Within r2SCAN meta-GGA, Y3CoAg (P-1) is found to have a mean atomic volume of 25 Å³ per atom.
As measured, Sc2Re3Si4 (P41212) has a volume of 15.04 Å³/atom (diffraction). Within r2SCAN meta-GGA, Sc2Re3Si4 (P4_12_12) is found to have a mean atomic volume of 15 Å³ per atom.
CrFe (P4/nmm) was studied in r2SCAN meta-GGA, where its mean atomic volume equals 12 Å³ per atom.
Ac6NpO12 (R-3) was studied in r2SCAN meta-GGA, where its mean atomic volume equals 18 Å³ per atom.
Within r2SCAN meta-GGA, Ca2GaAlO5 (Ima2) is found to have a mean atomic volume of 12 Å³ per atom.
Sr2MnPt7P3 (I-4m2) was studied in r2SCAN meta-GGA, where its mean atomic volume equals 17 Å³ per atom.
Within r2SCAN meta-GGA, ordered Ta0.5Nb0.5As2 (Cm) is found to have a mean atomic volume of 18 Å³ per atom.
Within r2SCAN meta-GGA, Pt4AgAu4 (I4/mmm) is found to have a mean atomic volume of 16 Å³ per atom.